- Mn3FeSn2F12 [C2]: DFT (r2SCAN) largest spin moment on one atom 4.395 μB
- C12H16Cl2CuN4O2 [P-1]: optPBE-vdW largest spin moment on one atom 0.516 μB
- T-phase bismuth iron oxide, under uniaxial strain of +3% in the [100] direction: r2SCAN+rVV10 largest spin moment on one atom 3.940 μB, energy relative to the unstrained cell 5.306 meV/atom, uniaxial stress, positive in tension 4.507 GPa [measured: BiFeO3 (R3c): ordered moment = 3.9 μB (for Fe, give or take 0.2, including the spin that spreads onto neighbouring oxygen, at 5 K, by inelastic neutron scattering, on a single crystal)]
- Mn2CAs2O2 [C2/m]: hybrid DFT (HSE06) largest spin moment on one atom 4.420 μB